DFT results

[PBE] MnCoPdNi(110) surface (No. 25), 8.5 Å film: calculated band gap = 0.00 eV
[r²SCAN+D3(BJ)] GaTeCl (No. 58): lattice parameter along the a axis = 5.853 Å, b-axis lattice constant = 14.46 Å, unit cell dimension c = 4.092 Å, ρ = 4.464 g/cm^3, average nearest-neighbor distance ⟨d_NN⟩ = 2.334 Å, average interlayer spacing = 7.231 Å [experimental value: a = 5.852, b = 14.466, c = 4.082 Å (diffraction, on the paper's own axes); GaTeCl (phase not stated): density = 4.17 g/cm³]
[PBEsol] LiNbO3 (No. 15): formation energy from the elements = -2.61 eV atom⁻¹ [experimental value: LiNbO3 (hexagonal, R3c): formation enthalpy = -1365.2 kJ/mol, or -2.8299 eV/atom (298 K)]
[HSE06@PBE] ordered Mg0.5Zn0.5Se(11-20) surface (No. 156), 8.2 Å film: VBM depth below vacuum = 6.70 eV
[PBE] Sr2MnFeO6 (No. 225), Cu_Mn defect, 1 in 4: lattice parameter along the a axis = 7.716 Å, ⟨d_NN⟩ (dopant site, 6-fold coordination) = 2.010 Å, ΔV_atom/V_atom = 0.155 %
[LDA] SnGe4SiN8 (No. 12), Si_Ge (q = 0) defect (6-fold site), 28-atom cell: calculated largest gap near E_F = 1.462 eV, calculated HOMO-LUMO gap = 1.462 eV
[PET-OMat-S (machine-learned potential)] FeB-type MnB: volume = 8.4 A^3/atom [experimental value: volume = 8.59 Å³/atom (300 K, diffraction)]
[PBE] chalcopyrite CuInS2(110) surface, 7.8 Å film: VBM depth below vacuum = 5.09 eV [experimental value: CuInS2 (I-42d): ionisation energy = 5.05 eV]
[HSE06] cubic SnO2 (No. 205): calculated band gap = 2.41 eV [experimental value: SnO2 (rutile, P42/mnm): band gap = 3.5 eV]
[PBEsol] ScRuP (No. 189): density of electronic states g(E) within roughly 0.4 eV on either side of the Fermi level = 0.384 states/eV per atom
[LDA] CuSnS2 (No. 99), 2D sheet, 3 layers (remark: doubtful): work function φ = 5.84 eV
[HSE06@PBE] scheelite-type PbWO4(001) surface, 11.6 Å film (remark: doubtful: the step to a band edge, which was taken from another method's bands, may not hold here): calculated E_g^dir = 4.074 eV [experimental value: bulk PbWO4 (I41/a): optical gap = 4.2 eV (room-temperature reflectance maximum)]